Simulation summary

Compound	Symmetry	System	Method	Remark	Result	experimental value
Cu2 Se3 Si1 Te1 Zn1	Cm, #8	-	r²SCAN	-	calculated widest gap in the density of states around E<sub>F</sub> 0.678 eV; calculated HOMO-LUMO energy gap ΔE<sub>HL</sub> 0.678 eV	-
Bi2CuO4	P4/ncc	Pb substituting for Bi, 1 in 8	HSE06	not the ground state; doubtful: the cell isn't fully relaxed	calculated widest gap in the density of states around E<sub>F</sub> 1.609 eV; calculated HOMO-LUMO energy gap ΔE<sub>HL</sub> 0.000 eV; net magnetic moment of the simulation cell (spin only) 3 μ_B; largest local spin magnetic moment μ<sub>spin</sub> 0.700 μ_B	undoped Bi2CuO4 (P4/ncc): band gap 1.7 eV
Ga2 Te5	I4/m, #87	Ta on the Ga site, site fraction 1/8	HSE06	-	calculated widest gap in the density of states around E<sub>F</sub> 0.534 eV; calculated HOMO-LUMO energy gap ΔE<sub>HL</sub> 0.534 eV; net magnetic moment of the simulation cell (spin only) 2 μ_B; largest local spin magnetic moment μ<sub>spin</sub> 1.233 μ_B	Ga2 Te5 (I4/m): smallest direct gap 1.36 eV (film, optical absorption corrected for scattering)
Cd5 S4 Se2 Zn1	Pmm2, #25	-	HSE06	-	calculated widest gap in the density of states around E<sub>F</sub> 1.927 eV; calculated HOMO-LUMO energy gap ΔE<sub>HL</sub> 1.927 eV	-
Ag1 Ba1 S1 Se2 Y1	Cmcm, #63	-	Hartree-Fock	-	calculated widest gap in the density of states around E<sub>F</sub> 8.767 eV; calculated HOMO-LUMO energy gap ΔE<sub>HL</sub> 8.767 eV	-
Ag1 In1 S5 Zn3	P1, #1	Se on the S site (site 2 of 10), site fraction 1/20	vdW-DF2	-	calculated widest gap in the density of states around E<sub>F</sub> 1.054 eV; calculated HOMO-LUMO energy gap ΔE<sub>HL</sub> 1.054 eV	-
wurtzite-stannite MgCu<sub>2</sub>SiS<sub>4</sub>	-	-	LDA	-	calculated widest gap in the density of states around E<sub>F</sub> 1.822 eV; calculated HOMO-LUMO energy gap ΔE<sub>HL</sub> 1.822 eV	optical gap 3.2 eV (at an unstated temperature, by diffuse reflectance)
RuAl2	Fddd	Tl substituting for Al, 3.12% Tl	HSE06	-	calculated widest gap in the density of states around E<sub>F</sub> 0.563 eV; calculated HOMO-LUMO energy gap ΔE<sub>HL</sub> 0.563 eV	undoped RuAl2 (Fddd): band gap 0.3 eV (polycrystal, 95% dense, Arrhenius fit of resistivity above 500 K)
Na2ScSbTe4	P2/m	-	DD-PBE0	-	calculated widest gap in the density of states around E<sub>F</sub> 1.374 eV; calculated HOMO-LUMO energy gap ΔE<sub>HL</sub> 1.374 eV	-
Al7 As3 Sb4	R3m, #160	Se on the As site (site 2 of 3), site fraction 1/12	HSE06	-	calculated widest gap in the density of states around E<sub>F</sub> 0.764 eV; calculated HOMO-LUMO energy gap ΔE<sub>HL</sub> 0.000 eV	-
CdI2-type NiO<sub>2</sub>	-	Cu on the Ni site, site fraction 1/9	mBEEF	doubtful	calculated widest gap in the density of states around E<sub>F</sub> 0.282 eV	-
NiC2O4	P21/c	-	B1WC	not the ground state	calculated widest gap in the density of states around E<sub>F</sub> 3.486 eV; calculated HOMO-LUMO energy gap ΔE<sub>HL</sub> 3.486 eV; largest local spin magnetic moment μ<sub>spin</sub> 1.715 μ_B	-
Cs2SCl4Br2	I4/mmm	-	r²SCANh	-	calculated widest gap in the density of states around E<sub>F</sub> 2.571 eV; calculated HOMO-LUMO energy gap ΔE<sub>HL</sub> 2.571 eV	-
K1 O3 Ta1	Pm-3m, #221	Zn on the Ta site, site fraction 1/8	LMBJ	-	calculated widest gap in the density of states around E<sub>F</sub> 2.769 eV; calculated HOMO-LUMO energy gap ΔE<sub>HL</sub> 0.000 eV	undoped K1 O3 Ta1 (perovskite, Pm-3m): band gap 3.5 eV (approximate)
Cs3 I5 Mn1	I4/mcm, #140	neutral missing I atom (next to 6 Cs), 36-atom simulation cell	HISS	-	calculated widest gap in the density of states around E<sub>F</sub> 4.509 eV; net magnetic moment of the simulation cell (spin only) 21 μ_B; largest local spin magnetic moment μ<sub>spin</sub> 4.683 μ_B	-
alpha-Zn<sub>3</sub>P<sub>2</sub>	-	Sb on the P site (site 1 of 3), site fraction 1/16	RS-DDH+SOC	-	calculated widest gap in the density of states around E<sub>F</sub> 0.753 eV; calculated HOMO-LUMO energy gap ΔE<sub>HL</sub> 0.753 eV	undoped Zn3P2 (P42/nmc): band gap 1.5 eV (300 K, direct)